Simulation summary

Compound & Space group & System & Theory & Remark & Result & measured \\
\hline
TaSiC2 & P63mc, No. 186 & - & optB88-vdW & doubtful: it includes the strain energy of another functional's geometry & E_f 0.03 eV per atom & - \\
Pt2Te2SeS & Pm, No. 6 & - & PET-MAD-S 1.6 (machine-learned potential) & - & incompressibility 39 GPa & - \\
Ca3P2 & P-3m1, No. 164 & - & DFT-LDA & - & calculated E_g (direct) 1.556 eV & - \\
KLuSTe & R3m, No. 160 & - & DFT (PBE) & - & cell volume per atom 29.6 Å3/atom & - \\
Cd4MnSe5 & R3m, No. 160 & at 1 GPa & revPBE & - & highest spin magnetic moment among all atomic sites 4.710 Bohr magnetons & - \\
HfTiO4 & P-3m1 & - & MACE-MPA-0 (machine-learned potential) & - & cell volume per atom 27.7 Å3/atom & - \\
β-HGaO2 & - & - & DFT (r2SCAN) & doubtful: it includes the strain energy of another functional's geometry & E_f -1.73 eV per atom & HGaO2 (Pnma): formation enthalpy -705.1 kJ/mol (powder, from solubility measurements and heat-capacity entropy) \\
B2Te5 & I4/m, No. 87 & - & DFT (PBEsol) & - & a-axis length 7.646 Å; unit-cell edge length c 6.087 Å; mass density 6.155 g/cc; nearest-neighbor distance averaged over all atoms 2.382 Å & - \\
BC8 Sn & - & - & DFT (r2SCAN) & without LO-TO splitting & highest-frequency Γ mode without LO–TO splitting 172 cm^-1 & Sn (β-Sn, I41/amd): highest zone-centre phonon 132.5 cm⁻¹ (Γ5 mode, neutron scattering) \\
ordered Ta0.5Nb0.5N & Imm2, No. 44 & - & DFT-LDA & - & cell volume per atom 10.6 Å3/atom & - \\
orthorhombic Ba2SiO4 & Pnma & at 3 GPa & DFT (PBEsol) & - & electron band mass 0.67 m₀ & - \\
thortveitite-type Y2Si2O7 & - & uniaxially strained by +1.5% along [010] & r2SCAN+D3(BJ) & - & lowest optical-branch frequency at the BZ center (negative for an imaginary mode) 108.5 cm^-1 & - \\
PtIrGe2 & Pmc21, No. 26 & ε_biax = -0.8% in the (001) plane & DFT (PBEsol) & - & a-axis length 3.646 Å; b lattice parameter 6.131 Å; unit-cell edge length c 5.578 Å; mass density 14.19 g/cc; nearest-neighbor distance averaged over all atoms 2.464 Å; distance from iridium to the closest atom in its first coordination shell 2.462 Å & - \\
ordered Rb0.5Na0.5H & P4/mmm, No. 123 & - & PBE+SOC & - & cell volume per atom 22.0 Å3/atom & - \\
Rb2SBr3I3 & R3m & - & PET-OMat-S+D3(BJ) (machine-learned potential) & - & cell volume per atom 35.1 Å3/atom & - \\
Fe3Pt2Co3 & P-4m2, No. 115 & ε_biax = +1% in the (001) plane, all other strains zero & DFT (PBE) & - & net magnetic moment μ 1.78 μ_B/atom & - \\
trirutile-type MgTa2O6 & - & uniaxially strained by +1.6% along [001] & HSE06@PBE & - & calculated E_g (direct) 4.837 eV & MgTa2O6 (P42/mnm): optical gap 4.28 eV (at an unstated temperature, from the absorption edge in transmission, on a single crystal) \\
Zn4S2SeTe & P3m1, No. 156 & - & DFT (r2SCAN) & doubtful: it includes the strain energy of another functional's geometry & E_f -0.80 eV per atom & - \\
In6AlPAs6 & Cm & +1% biaxial strain in the (010) plane & DFT (r2SCAN) & - & strain energy 2.081 meV/atom; mean biaxial stress (tension positive) 1.225 GPa & - \\
Al5InN6 & P2/m, No. 10 & - & MACE-MPA-0 (machine-learned potential) & - & cell volume per atom 9.3 Å3/atom & - \\
SnSiGe2 & Pm & +1.5% shear strain between [001] and [010] & DFT (PBE) & - & nearest-neighbor distance averaged over all atoms 2.487 Å; distance from tin to the closest atom in its first coordination shell 2.630 Å; first-shell Sn bond distance (max.) 2.701 Å & - \\
YAl2Ge2 & P-3m1, No. 164 & - & PBE+D2 & - & calculated electronic band gap 0.00 eV & - \\
HfWSiC & Pmmm, No. 47 & - & DFT (r2SCAN) & - & cell volume per atom 14.4 Å3/atom & - \\
Sn2GeSi5 & P3m1 & - & TPSS & - & electronic density of states near the Fermi level (within about 0.2 eV) 0.197 states/eV per atom & - \\